Simulation summary

DFT-HSE06 gives TiRaO3 (space group Pm-3m) (remark: doubtful: it includes the strain energy of another functional's geometry) an E_f of -3.07 eV atom⁻¹.
DFT-HSE06 gives Y2AlN (space group C2/m) a mean density of states in a window of roughly ±0.4 eV centred on EF of 0.377 states/eV per atom.
DFT-PBEsol predicts that YSbS3 (space group P2_1/m) has a bulk modulus of 64 GPa.
DFT-PBEsol predicts that AlFeMnW (space group F-43m) (under biaxial strain of +2% in the (001) plane) has a lowest optical-branch frequency at the BZ center (negative for an imaginary mode) of 169.5 cm⁻¹.
OFR2 gives ε-tantalum(III) nitride (space group P-62m) a mean density of states in a window of roughly ±0.4 eV centred on EF of 0.115 states/eV per atom.
DFT-r2SCAN gives Cd3STe2 (space group Cmc2_1) (with the lattice vectors of Hg3STe2) a mean NN distance of 2.662 Å and an avg. NN distance at the Cd site (4 neighbors) of 2.757 Å.
GFN1-xTB (tight binding) gives Si3Ge2Sn (space group I-4m2) (+2.4% uniaxial strain along [001], other dimensions held) an elastic strain energy of 4.710 meV atom⁻¹ and a uniaxial stress (tension positive) of 2.573 GPa.
DFT (LDA) gives SnPdSc (space group F-43m) a second-order elastic constant C44 of 33.77 GPa, a νH of 0.357, an isotropic aggregate VP of 4.717 km/s, an isotropic aggregate VS of 2.226 km/s and a θD from the mean sound velocity of 272.8 K.
DFT-PBEsol gives YAu (space group P63/mmc) a cell volume per atom of 25.1 Å3/atom. In experiments on YAu (Pm-3m), the volume is 22.54 Å³/atom (diffraction).
DFT-PBEsol predicts that W4TaHf (space group Cmmm) has a lowest optical-branch frequency at the BZ center (negative for an imaginary mode) of 136.6 cm⁻¹, an electron-phonon coupling strength λ of 0.268 and an electron mean free path λ (300 K) of 14.43 nm.
DFT-r2SCAN predicts that Cu3Zn2Ge (space group R-3m) has a mean density of states in a window of roughly ±0.2 eV centred on EF of 0.261 states/eV per atom, a Drude plasma energy ħω_p averaged over directions of 6.416 eV, an intraband plasma energy for polarisation parallel to the basal plane of 6.418 eV, an intraband plasma frequency ωp (E ∥ c) of 6.412 eV, a direction-averaged resistivity scaling figure of merit (ρ0λ) of 11.69 10⁻¹⁶ Ω m² and a product of resistivity and electron mean free path in the ab plane of 11.84 10⁻¹⁶ Ω m².
rVV10 gives Ni8V3Nb (space group Immm) (remark: doubtful: it includes the strain energy of another functional's geometry) an E_f of -0.20 eV atom⁻¹.
PET-OMat-S (machine-learned potential) gives CrTa5 (space group C2/m) (+1% uniaxial deformation along [001]) (remark: without LO-TO splitting) a maximum zone-center phonon frequency (no LO-TO splitting) of 214 cm⁻¹.
DFT-r2SCAN predicts that Au3PdPt2 (space group P-3m1) has a cell volume per atom of 16.2 Å3/atom.
DFT-HSE06 gives SbRuO3 (space group R3c) (remark: doubtful: it relaxed to a cell whose proportions differ from the given one's by over 8%) a cell volume per atom of 12.2 Å3/atom.
HISS gives TiHf2S6 (space group C2/m) a computed Eg of 1.69 eV.
DFT-r2SCAN gives SnSiGe2 (space group P3m1) (under 4.5 GPa) a computed Eg of 0.00 eV.
r2SCAN-L predicts that rock-salt TiN (space group Fm-3m) has a cell volume per atom of 9.5 Å3/atom. In the lab, it shows a volume of 9.49 Å³/atom (diffraction).
DFT-r2SCAN gives BeCdZn2S4 (space group Amm2) a directionally averaged hole effective mass (harmonic mean) of 0.527 m_0.
DFT-r2SCAN gives Sn2CSi5 (space group Cmm2) an E_f of 0.35 eV atom⁻¹.
DFT-r2SCAN gives PdCu5 (space group Cmmm) a mean density of states in a window of roughly ±0.2 eV centred on EF of 0.295 states/eV per atom.
SCAN predicts that NiNbSi (space group Imma) has a cell volume per atom of 12.9 Å3/atom.
DFT-PBEsol predicts that CaSrBaB2O6 (space group Cm) has a cell volume per atom of 13.0 Å3/atom.
PET-OMAD-S (machine-learned potential) gives Bi2PbCd (space group I-42d) a lowest optical-branch frequency at the BZ center (negative for an imaginary mode) of 16.69 cm⁻¹.
HSEsol+SOC predicts that SnLa2PbO6 (space group R3) has a cell volume per atom of 15.9 Å3/atom.
PET-MAD-S 1.6 (machine-learned potential) gives Hf2ZrRh (space group P4/mmm) (+0.8% uniaxial strain along [110]) (remark: without LO-TO splitting) a maximum zone-center phonon frequency (no LO-TO splitting) of 154 cm⁻¹.
DFT-r2SCAN predicts that PbBeSb2 (space group I-42d) (+2% biaxial strain parallel to (100), zero out-of-plane strain) has a mean NN distance of 2.614 Å, a shortest Sb–X distance (X in the first shell) of 2.502 Å and a distance from Sb to its farthest first-shell neighbor of 2.504 Å.
PBEsol+DMFT gives PtPd5V2 (space group I4/mmm) a largest local d moment surviving at long times in the paramagnet of 1.548 Bohr magnetons, a maximum equal-time d-shell moment of 2.340 Bohr magnetons and a quasiparticle mass enhancement 1/Z of 2.367.
r2SCAN+D3(BJ) gives BaS2O6 (space group R3) a calculated density of 2.826 g/cm^3, a mean NN distance of 1.598 Å, a length of lattice vector a of 6.205 Å and an avg. NN distance at the Ba site (6 neighbors) of 2.713 Å.
DFT-HSE06 gives Ag2BC2 (space group I4/mmm) an E_f of 1.33 eV atom⁻¹.
r2SCAN+D4 predicts that InGaAl4N3P3 (space group Cm) (-3% uniaxial strain along [100]) has an elastic strain energy of 7.665 meV atom⁻¹ and a uniaxial stress (tension positive) of -5.153 GPa.
DFT-PBEsol gives YGaCO (space group R-3m) a bulk modulus of 157 GPa.